At the HSE06 level, Cu2SnSeS2 [Cmc21] shows a computed minimum direct band gap of 0.81 eV, a computed E_g^SOC of 0.81 eV, a mass density of 5.02 g/cm3 and a decomposition energy (negative if stable) of 7 meV per atom.

At the r2SCAN+rVV10, without spin-orbit coupling, at 300 K level, KY₂AgS₄ [Cmcm] shows a conduction-band density of states effective mass of 1.80 m_0 and a density of states effective mass of holes m_dh of 1.23 m_0.

At the HSE06 level, Tl₂PbS₂ [R3̄m] shows a computed minimum direct band gap of 0.63 eV and a computed E_g^SOC of 0.26 eV.

At the HSE06 level, melilite-type Ba₂MnSi₂O₇ shows a computed minimum direct band gap of 4.43 eV, a mass density of 4.40 g/cm3 and a decomposition energy (negative if stable) of -24 meV per atom.

According to r2SCAN+rVV10, the (111) surface of SnPOF7 [Pbca] has an E_surf of 0.15 J/m2.

According to r2SCAN, Zr5C3Bi2 [R-3m] has a magnetic moment per atom of 0.00 Bohr magnetons per atom.

At the r2SCAN+U+rVV10 level, Na3Fe5O9 [C2/c] shows an average volume per atom of 12.5 A^3/atom. In the lab, Na3Fe5O9 (C2/c) shows a volume of 12.59 Å³/atom (diffraction).

According to r2SCAN, Mn₅As₄ [Cmc2₁] has a magnetic moment per atom of 0.41 Bohr magnetons per atom.

At the r2SCAN+U+rVV10 level, Ni₂SiO₄ spinel shows an average volume per atom of 9.3 A^3/atom. Experimentally, it has a volume of 9.30 Å³/atom (293 K, diffraction).

According to r2SCAN+rVV10, η-Fe₅Si₃ has a mass density of 6.66 g/cm3, a decomposition energy (negative if stable) of 9 meV per atom, a cohesion energy of 5.14 eV/atom and a DOS at the Fermi level of 0.56 per eV per atom. In experiments on it, the density is 6.55 g/cm³ (hexagonal).

At the r2SCAN level, ThOs₄B₄ [P4₂/n] shows a shear modulus μ of 137 GPa and a Young modulus of 355 GPa.

According to r2SCAN, a ScCu₂Al(110) slab [Fm3̄m] has an E_surf of 1.60 J/m2.

According to a hydrogen-like model (on r2SCAN's band mass), a Mg_{Ga} center in GaAlSb₂ [R3m] (remark: a hydrogen-like estimate) has an acceptor charge transition level referenced to the VBM of 0.03 eV and a deepest defect transition level, from the nearer of the VBM and CBM of 0.03 eV.

According to RPA, on RPBE's structures, the (001) surface of Sc4Ni3Si [Pmm2] has a RPA adsorption energy of CO of -1.64 eV.

At the HSE06 level, Ga₄SnSb₂Te [I4̄] shows an average volume per atom of 29.5 A^3/atom.

At the r2SCAN level, DyCu₄Ga₈ [I4/mmm] (remark: 4f moments left out) shows a magnetic moment per atom of 0.00 Bohr magnetons per atom.